crystal & space group & system & experiment & method & remark & volume [Å³ per atom] \\
\hline
NiAs-type MgSe & P63/mmc & +2% biaxial strain in the (0001) plane & - & DFT-PBEsol & - & 20.9 \\
SnPd7 & Fm-3m, no. 225 & - & - & r2SCAN+SOC & - & 15.5 \\
AlNiCuHf & P6_3mc, no. 186 & - & - & AM05 & - & 14.4 \\
AlSc4YN6 & Pmmm, no. 47 & - & - & DFT-PBEsol & - & 11.3 \\
PbCu2GeCl6 & R-3, no. 148 & - & - & r2SCAN+rVV10 & - & 24.9 \\
InPd2F8 & C2/m, no. 12 & ε_[010] = -0.5%, uniaxial & - & HISS & - & 14.0 \\
TaAg2AsO6 & P-1, no. 2 & - & - & DFT-PBEsol & - & 14.4 \\
ScSeF & C2/m, no. 12 & +1.5% isotropic strain within the (001) plane & - & rVV10 & - & 18.7 \\
WMoTi2Ge4Si4 & C222, no. 21 & - & - & DFT-PBEsol & - & 14.3 \\
AlCuRu & P-3m1, no. 164 & - & - & hybrid DFT (HSE06) & - & 12.9 \\
AlBiO3 & R-3c, no. 167 & - & - & DFT (r2SCAN) & - & 10.8 \\
PdIn & Pm-3m & -0.8% uniaxial strain along [110] & - & hybrid DFT (HSE06) & - & 17.4 \\
AgPd & Fddd, no. 70 & - & - & hybrid DFT (HSE06) & - & 16.2 \\
InTi4SiN2 & P-6m2, no. 187 & - & - & HSE12s+SOC & - & 13.0 \\
GaAl2N3 & P-3m1 & at 2 GPa & - & DFT (r2SCAN) & - & 8.6 \\
ordered Mg0.75Hg0.25S & Cmmm, no. 65 & - & - & PBEsol+D3(BJ) & - & 17.9 \\
GaBP2 & P-4m2, no. 115 & - & - & DFT-PBEsol & - & 15.5 \\
Cu2SrO2 & I4_1/amd, no. 141 & - & - & DFT-PBEsol & - & 14.4 \\
Nb5VMo2 & C2 & - & - & PET-OMAD-S (machine-learned potential) & - & 16.4 \\
RuTaK2O6 & Fm-3m, no. 225 & - & - & SevenNet-0 (machine-learned potential) & not the ground state & 12.7 \\
La2AsSb & R-3m & - & - & DFT-PBEsol & - & 30.9 \\
Au4Pt & I4/m, no. 87 & - & - & DFT (LDA) & - & 16.2 \\
Hg4PbSeTe4 & R3m, no. 160 & - & - & DFT-PBEsol & - & 35.2 \\
AlSn3Cu2 & Fmm2 & -3.6% uniaxial strain along [010] & - & DFT (r2SCAN) & - & 18.9 \\
AlAuSeS & Pma2, no. 28 & - & - & rVV10 & - & 24.5 \\
Ba5P4 & Cmce, no. 64 & - & Ba5P4 (Pnma): volume 32.10 Å³/atom (diffraction) & vdW-DF2 & - & 35.1 \\
ordered In0.25Ga0.75As & Amm2, no. 38 & - & - & PET-OMAD-S (machine-learned potential) & - & 25.5 \\
Au7Rh & Fm-3m & - & - & MS2 & - & 16.4 \\
PtNi2 & P-3m1, no. 164 & - & - & DFT (r2SCAN) & - & 12.5 \\
Sn2Ni3Ag2 & R-3m, no. 166 & - & - & HISS+SOC & - & 15.6 \\
Al4PAs3 & R3m & -1% biaxial strain in the (0001) plane & - & PET-OMAD-S (machine-learned potential) & - & 21.9 \\
CaCs2S2O8 & R-3m, no. 166 & - & - & MACE-MPA-0 (machine-learned potential) & - & 16.6 \\